Within PBE0@PBE, GaAlO3 (space group Cm) (-0.8% biaxial strain in the (100) plane) is found to have a calculated smallest valence-to-conduction band gap at the same k-point of 5.962 eV. Measurements on GaAlO3 (alloy, R-3c) find a band gap of 6.45 eV (film, XPS energy-loss onset).

Within PBE, Pt1 Ru5 (space group P6̄m2, hexagonal) ((0001) plane strained biaxially by +1.5%) is found to have a unit cell dimension a of 2.776 Å, a cell length c of 12.94 Å, a theoretical density of 13.48 g/cm3, an average nearest-neighbour interatomic distance of 2.650 Å, a shortest Ru–X distance (X in the first shell) of 2.614 Å and a maximum first-shell bond length around ruthenium of 2.776 Å.